DFT results

| formula | space group | system | experimental value | theory | remark | result |
|---|---|---|---|---|---|---|
| Ti | P6/mmm | (11-20) surface, 11.3 Å film | - | PBE | - | DOS near E_F (about ±0.2 eV) 1.414 states/eV per atom |
| AgTiGe | - | film with its surfaces parallel to the (10-10) planes, around 12 Å in thickness, indices relative to the ordered structure's axes, outermost Ag exchanged for Tl | - | WC | - | calculated band-gap energy 0.0 eV |
| monoclinic ordered CaSnSi0.5Ge0.5O5 | #5 | - | - | LDA | - | electron effective mass 0.38 m_0 |
| C | Fd-3m | (111) surface, 4.1 Å film, hydrogen-capped | - | HSE06@PBE | - | ionization energy 4.7 eV |
| orthorhombic Au2O3 | #43 | - | volume = 12.95 Å³/atom (diffraction) | SevenNet-0 (machine-learned potential) | - | volume per atom 14 Å³ per atom |
| beta-Si3N4 | - | neutral Si vacancy defect, 28-site supercell | - | PBEsol | doubtful: the moment doesn't fit the electron count, so bands are partly filled on this k-mesh | net spin magnetic moment per cell 3.698 μB; largest single-site spin moment (m_max) 0.651 μB |
| orthorhombic Ga3P2As | #44 | (010) surface plane, t_film = 5.9 Å | - | PBE | - | γ_surf 0.8 J/m² |
| Ti5C2N3 | C2/m | (100) surface, 6.7 Å film | - | PET-MAD-S 1.6 (machine-learned potential) | - | γ_surf 2.2 J/m² |
| BaCl2 | - | (110) film, about 10 Å thick | - | PBE | - | calculated lowest direct bandgap 4.816 eV |
| hexagonal Cs2TiPCl | #187 | (11-20) surface plane, t_film = 6.4 Å | - | r2SCAN | - | electron affinity 2.4 eV |
| rhombohedral MgScGaO4 | #160 | (11-20) surface plane, t_film = 4.9 Å | - | revTPSS | - | ionization energy 5.5 eV |
| SrCuP | P63/mmc | (11-20) surface, 8.3 Å film | - | PET-OMAD-S (machine-learned potential) | - | γ_surf 1.0 J/m² |
| rhombohedral ordered In0.5Ga0.5Se | #160 | - | - | PBE+D3(BJ) | without LO-TO splitting | highest-frequency Γ mode without LO–TO splitting 263 1/cm |
| orthorhombic GaAl2F9 | #65 | S dopant on a F site (site 4 of 4), substitution level 1/18 | - | PBEsol | - | net spin magnetic moment per cell 1 μB; largest single-site spin moment (m_max) 0.493 μB |
| monoclinic BeCd4Se2Te3 | #8 | (010) surface plane, t_film = 8.7 Å | - | rSCAN | - | ionization energy 5.8 eV |
| rhombohedral TiCrC2 | #166 | Fe dopant on a Cr site, substitution level 1/7 | - | rev-vdW-DF2 | - | DOS near E_F (about ±0.4 eV) 0.554 states/eV per atom; DOS spin polarization near E_F -2.86 %; net spin magnetic moment per cell 2.692 μB; largest single-site spin moment (m_max) 1.387 μB |